According to PBEsol, Cu8Ag (I4/mmm) has an enthalpy of formation of 0.04 eV/atom.

According to LDA, TaWS3Se (P3m1) has a volume per atom of 18.4 A^3/atom.

At the DD-r²SCANH level, BaH6Pd (R-3m) (same cell size and shape as SrPdH6) shows a theoretical lowest direct band-gap energy E_dir of 3.451 eV.

According to HSE06, Ni3Sn (I4/mmm) has a mean density of states in a window of roughly ±0.4 eV centred on EF of 0.430 states/eV per atom.

At the LDA level, Al2NY6 (Fm-3m) (remark: doubtful: the average over energy may be far from the value at the Fermi level itself, and can even change the other way) shows a mean density of states in a window of roughly ±0.2 eV centred on EF of 0.735 states/eV per atom.

According to PBEsol, Fe2Co3Ge (P-3m1) (-2% uniaxial strain along [0001]) has a magnetic moment of 1.61 Bohr magnetons per atom.

According to PET-OMAD-S (machine-learned potential), rock-salt CsF (Fm-3m) has a volume per atom of 26.3 A^3/atom. When it is measured, the volume is 27.11 Å³/atom (diffraction).

According to r²SCAN, β-molybdenum monoboride ((100) plane strained biaxially by +1.2%) has a mean density of states in a window of roughly ±0.2 eV centred on EF of 0.433 states/eV per atom, an average Fermi velocity of 6.065 10⁵ m/s, an E_strain of 5.807 meV per atom and an average of the two in-plane principal stresses (tension taken as positive) of 7.364 GPa.

According to PBEsol, Ba7CaO8 (P-6m2) has a volume per atom of 19.1 A^3/atom.

According to LDA, BaMnCoP2 (I-4m2) has a mean density of states in a window of roughly ±0.4 eV centred on EF of 0.631 states/eV per atom.

According to rev-vdW-DF2, HfS2Se2Zr (Cm) has a theoretical band gap of 0.49 eV.

According to HSE06, PRb2SbSn2 (P3m1) has a theoretical band gap of 0.60 eV.

At the r²SCAN level, BaFScSi (P4/nmm) ((100) plane strained biaxially by -1.5%) shows a volume per atom of 24.7 A^3/atom.

At the MACE-MPA-0 (machine-learned potential) level, HfIn3N4 (Pm-3m) shows a volume per atom of 12.9 A^3/atom.

At the SevenNet-0 (machine-learned potential) level, Mg2CoSn (P63/mmc) (+2% uniaxial strain along [11-20]) shows an E_strain of 1.345 meV per atom and a uniaxial normal stress (compression negative) of 1.174 GPa.

According to r²SCAN, CoCsS2 (Immm) (-1.2% axial strain in the [001] direction) has a wavenumber of the lowest-lying optical phonon at the Brillouin zone centre (negative if imaginary) of 22.42 cm-1.